Simulation summary

hexagonal K<sub>2</sub>CO<sub>3</sub> (P6<sub>3</sub>/mmc, No. 194) / HSE / calculated minimum direct band gap: 5.23 eV
PtGeTe (P213) / HSE / calculated minimum direct band gap: 0.89 eV
tetragonal MgCdZn<sub>2</sub>S<sub>4</sub> (I-42m, No. 121) / HSE / calculated minimum direct band gap: 3.21 eV / calculated energy gap including spin-orbit interaction: 3.18 eV
LaBi2O4Cl (P4/mmm) / HSE / calculated minimum direct band gap: 2.70 eV [observed: LaBi2O4Cl (P21/c): band gap = 2.79 eV (powder, optical absorption edge)]